DFT results

According to DFT-LDA, HfO2 [Pca21] (+2% biaxial strain in the (001) plane) has a computed smallest valence-to-conduction band gap at the same k-point of 4.414 eV. Experiment gives unstrained HfO2 (monoclinic, P21/c) a smallest direct gap of 5.61 eV (powder, 300 K, diffuse reflectance).
At the SevenNet-0 (machine-learned potential) level, Sn4S2SeTe [Pmmm] shows an enthalpy of formation of -0.3 eV/atom.
At the PBE+U level, LuV$_{3}$O$_{9}$ [P2$_{1}$/m] shows a computed lowest unoccupied minus highest occupied band energy on the Brillouin-zone sampling grid (can exceed the band gap, 0 if smaller than 0.1 eV) of 1.12 eV.
At the DFT (PBEsol) level, Pd$_{3}$PtGe$_{2}$Ga$_{2}$ [Pm] (on the lattice of Pd3PtGe2Si2) shows a DOS at E$_{F}$ of 0.300 states/eV per atom.
At the DFT (PBEsol) level, hafnium titanate [Pmc2$_{1}$] (+1.5% biaxial strain in the (100) plane, other dimensions held) shows a hole conductivity effective mass (directional harmonic mean) of 2.509 m_0, a strain energy of 4.367 meV atom⁻¹ and a mean in-plane stress σ$_{∥}$ (positive = tensile) of 2.775 GPa.
According to SevenNet-l3i5 (machine-learned potential), InAl$_{4}$Sb$_{5}$ [Cm] has an average volume per atom of 31 Å3/atom.
According to DFT (PBE), CoCu [P4/nmm] has a magnetic moment of 0.7 μB per atom.
According to DFT (PBE), CsLaP$_{2}$O$_{7}$ [P4/mmm] has an electronic DOS in a window of about ±0.4 eV centered on the Fermi energy of 0.072 states/eV per atom.